## tetragonal NbTiN₂ in P4/mmm
LDA results
computed band-gap energy: 0.00 eV

## hexagonal close-packed yttrium, +2.4% biaxial strain in (0001), no Poisson relaxation
PET-OMat-S (machine-learned potential) results
minimum optical phonon frequency ω_min at the Γ point (imaginary modes negative): 83.20 1/cm

## trigonal MgCd₂Hg₃Se₆ in P3m1
PBEsol results
volume per atom: 28.3 Å³ per atom

## orthorhombic TaMoN₂ in Pmm2
PBE results
Poisson's ratio from the Hill-averaged bulk and shear moduli: 0.272
polycrystalline longitudinal sound velocity: 6.965 km s⁻¹
aggregate shear-wave velocity VS: 3.900 km s⁻¹
θD^el: 588.6 K

## La2ScFeO6 in P4/mmm, at 6 GPa
PBE results
magnetization M: 0.22 μB/atom

## hexagonal Y₅GaN₆ in P6̄m2
r2SCAN results
electron band mass: 0.39 m_e

## tetragonal Tl₂CoP₂O₇ in P4̄2₁m
PBE+U results
a: 8.073 angstrom
c lattice constant: 6.118 angstrom

## tetragonal LiPb in P4/mmm
r2SCAN results
remark: doubtful: the k-mesh, or the interpolation on it, may be too coarse
single-crystal elastic constant C11: 53.68 GPa
single-crystal elastic constant C12: 26.59 GPa
single-crystal elastic constant C13: 29.53 GPa
single-crystal elastic constant C33: 42.72 GPa

## monoclinic AlB₂N₃ in C2/m, 0.5 GPa
r2SCAN+rVV10 results
longest B bond length in the first coordination shell: 1.515 angstrom
ΔV/V: -1.323 %

## 6H-SiC in P63mc, +3% uniaxial strain along [0001]
PBEsol results
volume per atom: 10.7 Å³ per atom
expt.: unstrained SiC (6-layer polytype, P63mc): volume 10.36 Å³/atom (diffraction)

## orthorhombic SiGe in Ama2, ε = +2% along [010], all other strain components zero
PBEsol results
mean nearest-neighbor separation: 2.397 angstrom
shortest Si–neighbor distance in the first coordination shell: 2.382 angstrom
longest Si bond length in the first coordination shell: 2.443 angstrom

## A15 Ta₃Sn
PET-OMAD-S (machine-learned potential) results
volume per atom: 18.1 Å³ per atom
expt.: volume 18.36 Å³/atom (diffraction)